First-principles data

Calculations on Ba2Sc2Cu2TeSe5 (space group Amm2) with PBEsol yield an atomic volume of 24.3 A^3/atom. With PET-OMat-S (machine-learned potential), we obtain for tetragonal Ti4FePd3 (space group P4/mmm) an atomic volume of 15.0 A^3/atom. With PBEsol, we obtain for tetragonal CeIr2Sn2 (space group P4/nmm) an atomic volume of 21.0 A^3/atom. When it is measured, the volume is 20.33 Å³/atom (diffraction). With r2SCAN, we obtain for tetragonal FeRh4 (space group I4/mmm) (remark: not the ground state) an atomic volume of 13.5 A^3/atom. Calculations on monoclinic CuNiO2 (space group C2/m) with r²SCAN+rVV10 (remark: doubtful) yield an atomic volume of 9.4 A^3/atom. Calculations on Sc4NiCu3 (space group P4/mmm) with r2SCAN yield an atomic volume of 16.6 A^3/atom. With PBEsol, we obtain for monoclinic MgHgPbGeAs4 (space group C2) an atomic volume of 27.1 A^3/atom. Calculations on LaYNiCu (space group Amm2) with MACE-MPA-0 (machine-learned potential) yield an atomic volume of 22.5 A^3/atom.